DFT results

[r2SCAN] tetragonal CaSO4 [I4_1/a, #88]: volume = 11.4 Å3/atom [lab value: CaSO4 (Cmcm): volume = 12.73 Å³/atom (diffraction)]
[rev-vdW-DF2] tetragonal LiCuO (lithium copper oxide) [I4/mmm, #139]: volume = 11.4 Å3/atom [lab value: volume = 11.50 Å³/atom (diffraction)]